[DFT-LDA] hexagonal AlSb (P63/mmc), -2% biaxial strain parallel to (0001): calculated energy gap = 0.0 eV [experiment: unstrained AlSb (F-43m): band gap 1.65 eV (300 K)]
[SCAN] trigonal NiCu2 (P-3m1), +2.25% strain applied along the [11-20] axis: electronic density of states near the Fermi level (within about 0.2 eV) = 0.576 states/eV per atom, average Fermi velocity = 4.937 10⁵ m/s
[HSE] wolframite-type NiMoO4, -1% biaxial strain parallel to (001) (remark: not the ground state; without LO-TO splitting): maximum zone-center phonon frequency (no LO-TO splitting) = 905 1/cm [experiment: unstrained NiMoO4 (P2/c): highest zone-centre phonon 852 cm⁻¹ (polycrystal, 295 K, Raman spectroscopy)]
[HSE] rhombohedral NaSbS2 (R3m): a = 3.914 Å, c-axis lattice parameter = 20.88 Å, mass density = 3.756 g cm⁻³, mean NN distance = 2.792 Å [experiment: NaSbS2 (β, NaCl type, high-temperature modification, Fm-3m): density 3.6 g/cm³ (X-ray density)]
[HSE] rhombohedral Ga4BSb5 (R3m): electronic density of states near the Fermi level (within about 0.2 eV) = 0.024 states/eV per atom
[rMS-RPBEl] trigonal Al2BP2As (P3m1), -1.5% biaxial strain parallel to (10-10): calculated minimum direct band gap = 1.436 eV
[HSE] triclinic ordered ScTe0.5Se1.5 (P1): formation energy = -1.5 eV atom⁻¹
[r²SCAN] orthorhombic MgZrNi2 (Amm2): electronic density of states near the Fermi level (within about 0.2 eV) = 0.659 states/eV per atom, Drude plasma energy ħω_p averaged over directions = 3.944 eV, direction-averaged resistivity scaling figure of merit (ρ0λ) = 13.32 10⁻¹⁶ Ω m²
[HSE] KMgSb (P63/mmc): mean atomic volume = 35 Å3/atom [experiment: KMgSb (P4/nmm): volume 31.65 Å³/atom (diffraction)]
[r2SCAN+D3(BJ)] MgAl2S4 (R-3m) (remark: doubtful: two programs disagree under rev-vdW-DF2): c-axis lattice thermal conductivity at room temperature = 2.005 W/m·K
[MACE-MPA-0 (machine-learned potential)] monoclinic Na2LiFe3O6 (C2/m): Debye temperature from elastic wave velocities = 611.3 K
[DFT-LDA] cubic NbRhCo4 (F-43m) (remark: doubtful): formation energy = -0.2 eV atom⁻¹
[r²SCAN] orthorhombic Hf2Zr2CN3 (Cmmm): mean atomic volume = 12 Å3/atom
[r²SCAN] orthorhombic CuAsS (Pmn21), fixed NiAsS cell: electronic density of states near the Fermi level (within about 0.2 eV) = 0.363 states/eV per atom, Drude plasma energy ħω_p averaged over directions = 4.105 eV, direction-averaged resistivity scaling figure of merit (ρ0λ) = 16.85 10⁻¹⁶ Ω m²
[DFT-LDA] cubic ordered Mg0.25Zn0.75O (P-43m): mean atomic volume = 11 Å3/atom
[HSEsol] monoclinic BaMnSO (P21/m), fixed BaCoSO cell: largest on-site spin moment = 4.300 μ_B
[r²SCAN] orthorhombic NaGaH4 (Cmcm) (remark: without LO-TO splitting): maximum zone-center phonon frequency (no LO-TO splitting) = 1910 1/cm
[HISS] rhombohedral RuCuBi2O6 (R3) (remark: not the ground state): largest on-site spin moment = 1.792 μ_B
[DFT-LDA] tetragonal Nb2WAu2 (I4/mmm): calculated energy gap = 0.0 eV
[GGA-PBEsol] Mo2BGa (P63/mmc): calculated energy gap = 0.0 eV
[PET-OMat-S (machine-learned potential)] hexagonal Ba2Ga3Si (P6/mmm), -1% biaxial strain parallel to (11-20): E_strain = 1.605 meV atom⁻¹, average in-plane normal stress (+ tensile, − compressive) = -0.907 GPa
[GGA-PBEsol] RbLiMgTe2 (I-4m2): K0 = 19 GPa
[PET-MAD-S 1.6 (machine-learned potential)] cubic Ba3MgN (Pm-3m): isotropic aggregate VP = 3.550 km/s, isotropic aggregate VS = 2.022 km/s, Debye temperature from elastic wave velocities = 204.2 K
[r²SCAN] trigonal MgCd5Se6 (P3m1) (remark: without LO-TO splitting): maximum zone-center phonon frequency (no LO-TO splitting) = 298 1/cm
[r²SCAN] ZrAl3-type Pd3In, +1% biaxial strain parallel to (100) (remark: without LO-TO splitting): maximum zone-center phonon frequency (no LO-TO splitting) = 196 1/cm
[BEEF-vdW] tetragonal BaMn2Bi2 (I4/mmm), at 1 GPa: mean atomic volume = 29 Å3/atom
[GGA-PBEsol] ZnTe, under +4.5% shear between [110] and [001]: wavenumber of the lowest-lying optical phonon at the Brillouin zone centre (negative if imaginary) = 178.0 1/cm
[SevenNet-0 (machine-learned potential)] TiVNi6 (Cmmm): K0 = 209 GPa
[r2SCAN+rVV10] monoclinic Mg4CuAg3Al4 (P2/m): formation energy = -0.1 eV atom⁻¹
[DD-RSH-CAM] orthorhombic ZnTiO3 (Cmc21), -1.5% strain applied along the [010] axis: calculated minimum direct band gap = 5.397 eV [experiment: unstrained ZnTiO3 (R-3): band gap 3.1 eV]
[r²SCAN] hexagonal SrCaNBr (P63mc): static εr = 13
[GGA-PBEsol] tetragonal MgAg2GeS4 (P-42m): effective mass of electrons = 0.30 m0